Task: estimate the HSEsol result for Mg<sub>2</sub>HgZnSe<sub>4</sub> (space group I-42m).
Answer: calculated energy band gap 2.03 eV

Task: estimate the mBEEF result for the (100) face of Y<sub>2</sub>ZrAs<sub>3</sub> (space group I4/mmm) (film thickness 8.0 Å).
Answer: calculated energy band gap 0.00 eV

Task: estimate the DFT-HSE06 result for Ti6Sn2Pt (space group P-62m).
Answer: calculated energy band gap 0.00 eV

Q: What does DFT-HSE06 give for the (11-20) face of Ru<sub>5</sub>Ni<sub>3</sub> (space group P3m1) (film thickness 4.0 Å)?
A: The calculated energy band gap is 0.00 eV.

Q: What does PBEsol+SOC give for the (110) surface of PuSb (space group Fm-3m) (10.9 Å film)?
A: The calculated energy band gap is 0.00 eV.

Q: What does DFT-HSE06 give for the (100) face of Au<sub>3</sub>AgIn<sub>5</sub> (space group I-4m2) (film thickness 4.6 Å)?
A: The calculated energy band gap is 0.00 eV.

Q: What does optPBE-vdW give for TiPd<sub>2</sub>In (space group P6<sub>3</sub>/mmc)?
A: The calculated energy band gap is 0.00 eV.

Q: What does HISS give for ScCuOS (space group P4/nmm)?
A: The calculated energy band gap is 3.23 eV.

Task: estimate the r2SCAN+rVV10+SOC result for the (100) surface of FrAgF5 (space group C2/m) (13.3 Å film).
Answer: calculated energy band gap 0.00 eV

Q: What does DFT-HSE06 give for the (11-20) face of Cs<sub>2</sub>LiIrBr<sub>6</sub> (space group P-3m1) (film thickness 11.2 Å)?
A: The calculated energy band gap is 2.90 eV.

Task: estimate the DFT-HSE06 result for the (11-20) face of ordered MgSe<sub>0.5</sub>Te<sub>0.5</sub> (space group R3m) (film thickness 15.3 Å).
Answer: calculated energy band gap 3.02 eV

Task: estimate the HISS result for the (110) surface of Ti3Cu2Al4 (space group C2/m) (11.2 Å film).
Answer: calculated energy band gap 0.00 eV

Task: estimate the DFT-PBEsol result for CdZn<sub>3</sub>S<sub>2</sub>Se<sub>2</sub> (space group Cm).
Answer: calculated energy band gap 1.24 eV

Task: estimate the DFT-HSE06 result for the (100) face of BaIrSnGe (space group P4/nmm) (film thickness 8.4 Å).
Answer: calculated energy band gap 0.00 eV

Task: estimate the DFT-r2SCAN result for the (100) face of Ca<sub>2</sub>SnS<sub>4</sub> (space group Pbam) (film thickness 14.1 Å).
Answer: calculated energy band gap 0.81 eV
In experiments on bulk Ca2SnS4 (orthorhombic), the band gap is 2.32 eV.

Task: estimate the SG4 result for the (010) face of CoPS (cobalt phosphosulfide) (space group P2<sub>1</sub>/c) (film thickness 13.4 Å) (remark: doubtful: the gap is so narrow that the bands may be crossed or inverted).
Answer: calculated energy band gap 0.03 eV
Experiment gives bulk CoPS (pyrite-type derivative, tetragonal) a band gap of 0.4 eV (298 K).

Task: estimate the DFT-r2SCAN result for the (10-10) face of Ca<sub>2</sub>RhIn<sub>3</sub> (space group P6<sub>3</sub>/mmc) (film thickness 5.1 Å).
Answer: calculated energy band gap 0.00 eV

Q: What does optB86b-vdW give for Al<sub>3</sub>Ga<sub>3</sub>S<sub>6</sub>TeSe<sub>2</sub> (space group Cm)?
A: The calculated energy band gap is 0.63 eV.

Q: What does r2SCAN+D3(BJ) give for a two-dimensional crystal of TiF (titanium monofluoride) (space group R-3m) (4L)?
A: The calculated energy band gap is 0.00 eV.

Task: estimate the HISS result for a slab cut parallel to the (0001) plane of Cr<sub>2</sub>Mn (approximately 12 Å thick, {111} in cubic notation, with vanadium replacing the outermost chromium).
Answer: calculated energy band gap 0.00 eV

Q: What does DFT (LDA) give for the (11-20) face of 1T-palladium diselenide (film thickness 9.4 Å)?
A: The calculated energy band gap is 0.00 eV.
Experimentally, bulk PdSe2 (layered pentagonal, Pbca) has a band gap of 0.49 eV (300 K, photoconductor spectral response).

Task: estimate the DFT-HSE06 result for La<sub>3</sub>Y<sub>5</sub>O<sub>12</sub> (space group Pm).
Answer: calculated energy band gap 3.88 eV

Q: What does TASK give for the (110) surface of NaAuC2 (space group P4/mmm) (7.9 Å film)?
A: The calculated energy band gap is 2.47 eV.

Q: What does DFT-HSE06 give for the (100) surface of LaSb2 (space group P4/nmm) (4.5 Å film)?
A: The calculated energy band gap is 0.00 eV.
Experiment gives bulk LaSb2 (Cmce) a band gap of 0 eV (a metal, no gap).